Calculated properties

We ran DFT-r2SCAN on MnSn6 in Cmcm (at 1 GPa) and found that its density of states within about 0.4 eV of the Fermi level is 0.525 states/eV per atom, its spin polarisation near the Fermi level is -6.52 % and its largest spin moment on one atom is 3.856 μB.

We ran DFT-PBEsol on Ni2Cu4Al in R3m, No. 160 (biaxially strained by -2.4% in the (0001) plane, cell otherwise fixed) (remark: doubtful) and found that its spin polarisation near the Fermi level is -17.45 %, its largest spin moment on one atom is 0.228 μB and its energy relative to the unstrained cell is 17.66 meV/atom.

When CuGa2PS2 in I-4m2, No. 119 (+3% uniaxial deformation along [001]) is calculated with DFT-PBEsol, the volume is 19.0 Å³/atom.

We ran DFT-r2SCAN on BaAg2GeSe3S in Cm (+1.5% biaxial strain in the (010) plane) and found that its volume is 26.6 Å³/atom.

When chalcopyrite CdSnAs2 in I-42d (-0.75% biaxial strain in the (110) plane) is calculated with mTASK, the onset of strong absorption (10 per μm) is 1.877 eV, the reflectance at 589 nm is 35.24 %, the refractive index at 589 nm is 3.743, the extinction coefficient at 589 nm is 0.790, the refractive index at 193 nm is 1.766 and the extinction coefficient at 193 nm is 2.256. When unstrained CdSnAs2 (I-42d) is measured, the refractive index is 3.7 (experimental value quoted from a compilation).

When Cu2O in Imma, No. 74 ((010) plane strained biaxially by -0.5%) is calculated with DFT-PBEsol, the density of states within about 0.2 eV of the Fermi level is 0.113 states/eV per atom, the energy relative to the unstrained cell is 0.297 meV/atom and the mean in-plane stress, positive in tension is -0.438 GPa.

We ran PBE+U on EuOs2Fe10 in Immm, No. 71 and found that its formation energy is 0.10 eV/atom.

We ran HSE06@PBE on MgZnO2 in Cm, No. 8 (biaxially strained by +1.6% in the (001) plane, cell otherwise fixed) and found that its calculated band gap is 3.54 eV. In experiments on Mg0.5Zn0.5O (alloy), the band gap is 4.5 eV (film, metastable solid solution).

We ran optPBE-vdW on Cr4AgHgSe8 in F-43m, No. 216 and found that its density of states within about 0.4 eV of the Fermi level is 0.349 states/eV per atom, its spin polarisation near the Fermi level is 66.84 % and its largest spin moment on one atom is 2.937 μB.

When Al8PAs3Sb4 in C2, No. 5 (+0.75% uniaxial deformation along [010]) is calculated with MACE-MPA-0 (machine-learned potential), the energy relative to the unstrained cell is 0.246 meV/atom and the uniaxial stress, positive in tension is 0.410 GPa.

When CoNi5 in P4/mmm (+0.5% biaxial strain in the (001) plane) is calculated with HSE03, the calculated band gap is 0.00 eV.

We ran DFT-r2SCAN on Sr3N2 in C2/m, No. 12 and found that its volume is 21.4 Å³/atom.

We ran DFT (LDA) on U4Ir4TlIn in P4/m and found that its density of states within about 0.2 eV of the Fermi level is 2.092 states/eV per atom, its spin polarisation near the Fermi level is 32.35 % and its largest spin moment on one atom is 0.389 μB.

We ran SevenNet-0+D3(BJ) (machine-learned potential) on C4H8N10O8 in P-1 and found that its lowest optical phonon at the zone centre (negative if imaginary) is 47.82 cm⁻¹.

We ran PET-OMat-S (machine-learned potential) on ReMoSe4 in Cmmm (remark: doubtful: it relaxed to a cell whose proportions differ from the given one's by over 8%) and found that its formation energy is -0.05 eV/atom.

When C16H22Br6F2N2Sn in P-1 is calculated with rVV10, the lattice constant a is 7.239 Å, the lattice constant b is 8.117 Å, the lattice constant c is 11.04 Å, the density is 2.424 g/cm³ and the mean distance to the nearest neighbour is 1.336 Å.

When In6GaAs6Sb in R3m, No. 160 ((0001) plane strained biaxially by +1.2%) is calculated with PET-OMat-S (machine-learned potential), the volume is 30.3 Å³/atom.

When OsO4 in I-42m, No. 121 (under an applied pressure of 4 GPa) is calculated with HSE06+D3, the calculated band gap is 4.25 eV.

When Ba4Bi2S in I4/mmm, No. 139 is calculated with r2SCAN+D4, the volume is 44.6 Å³/atom.

We ran BEEF-vdW on SbRuO3 in Pm-3m (remark: doubtful) and found that its density of states within about 0.2 eV of the Fermi level is 0.777 states/eV per atom, its spin polarisation near the Fermi level is -48.03 % and its largest spin moment on one atom is 0.803 μB.

We ran DFT-r2SCAN on HfRhIn5 in P4/mmm, No. 123 and found that its formation energy is -0.29 eV/atom.

We ran DFT-r2SCAN on In3PAs2 in P4/mmm, No. 123 and found that its volume is 22.7 Å³/atom.

When AgBC4PN3 in R3m (+1.2% uniaxial strain along [11-20]) is calculated with DFT-PBEsol, the volume is 20.0 Å³/atom.

We ran DFT-r2SCAN on GaBr2I in P63/mmc, No. 194 (remark: doubtful: it relaxed to a cell whose proportions differ from the given one's by over 8%) and found that its volume is 40.6 Å³/atom.

When La4BiS7 in P-4m2, No. 115 (under an applied pressure of 1 GPa) is calculated with DFT-r2SCAN, the density of states within about 0.4 eV of the Fermi level is 0.205 states/eV per atom.

We ran PET-MAD-S 1.6 (machine-learned potential) on AgCd2GaS4 in Pm and found that its volume is 23.8 Å³/atom. As measured, AgCd2GaS4 (Pmn21) has a volume of 23.30 Å³/atom (293 K, diffraction).

We ran WC on Zr3VSi4C8 in P1, No. 1 (remark: doubtful: it includes the strain energy of another functional's geometry) and found that its formation energy is -0.05 eV/atom.

We ran DFT-PBEsol on Hf2PdNiSi4 in Pm, No. 6 and found that its reflectance at 589 nm is 54.55 %, its refractive index at 589 nm is 3.724, its extinction coefficient at 589 nm is 3.233, its refractive index at 193 nm is 1.663 and its extinction coefficient at 193 nm is 2.596.

We ran HSE06+D3(BJ) on V2SnPt2Te10 in Cm, No. 8 and found that its largest spin moment on one atom is 2.152 μB.

When Sr2AuSbO6 in C2/m is calculated with DFT-PBEsol (remark: doubtful: two programs disagree under PBEsol), the calculated smallest direct gap is 1.962 eV.

When KCN in R3m, No. 160 (under an applied pressure of 5 GPa) is calculated with DFT (LDA) (remark: doubtful), the hole mass (harmonic mean over directions) is 2.783 m_e.

When RhFeNi2O6 in R3, No. 146 (ordered R3 structure with 75% unlike-atom pairs) is calculated with DFT-r2SCAN (remark: doubtful: two programs disagree under PBEsol), the density of states within about 0.4 eV of the Fermi level is 0.369 states/eV per atom, the largest spin moment on one atom is 3.774 μB and the energy relative to the R3 order with 100% unlike pairs is 5.166 meV/atom.